First-principles data

Task: estimate the r2SCAN result for orthorhombic Au6CuAl2 in Fmmm.
Answer: atomic volume 16 Å³/atom

Task: estimate the PBEsol result for Zr3Fe4In in C2/m.
Answer: atomic volume 15 Å³/atom

As measured, InS (Pnnm) has a volume of 23.29 Å³/atom (diffraction).
Q: What does PET-MAD-S 1.6 (machine-learned potential) give for InS in I4/mcm?
A: The atomic volume is 26 Å³/atom.

Task: estimate the HSE06 result for stannite-type Zn2CuGaSe4.
Answer: atomic volume 23 Å³/atom

Q: What does PBEsol give for triclinic ordered LiTa1.75Nb1.25O8 in P1?
A: The atomic volume is 11 Å³/atom.

Q: What does PBEsol give for orthorhombic Ni2SnSb in Pbcm?
A: The atomic volume is 17 Å³/atom.

Task: estimate the PBEsol result for monoclinic ordered Zn0.4Cd0.6S0.2Te0.8 in Cm (remark: doubtful: it relaxed to a cell whose proportions differ from the given one's by over 8%).
Answer: atomic volume 29 Å³/atom

Q: What does r2SCAN give for Zn2Ge2P3As in C2?
A: The atomic volume is 20 Å³/atom.

When MgCuAs (P4/nmm) is measured, the volume is 16.31 Å³/atom (diffraction).
Q: What does r2SCAN+D3(BJ)-ATM give for trigonal MgCuAs in P3m1?
A: The atomic volume is 17 Å³/atom.

Q: What does PET-OMat-S (machine-learned potential) give for cubic Hf3V in Fm-3m?
A: The atomic volume is 20 Å³/atom.

Q: What does r2SCAN give for CdMg3S3Se in Amm2?
A: The atomic volume is 24 Å³/atom.

Experimentally, VB (Cmcm) has a volume of 9.43 Å³/atom (diffraction).
Task: estimate the PET-MAD-S 1.6 (machine-learned potential) result for VB in P21/m.
Answer: atomic volume 9 Å³/atom

Q: What does MACE-MPA-0 (machine-learned potential) give for monoclinic ordered Hf2NiAs0.75P0.25 in Cm?
A: The atomic volume is 17 Å³/atom.

Q: What does PET-OMat-S (machine-learned potential) give for triclinic Y2Sc2Ag3Hg5 in P1?
A: The atomic volume is 22 Å³/atom.

Task: estimate the PBEsol result for monoclinic AgSnZnMnSe4 in C2.
Answer: atomic volume 26 Å³/atom

Q: What does PBEsol give for rhombohedral ordered Sr1.5Ca0.5IrRh3 in R3m?
A: The atomic volume is 18 Å³/atom.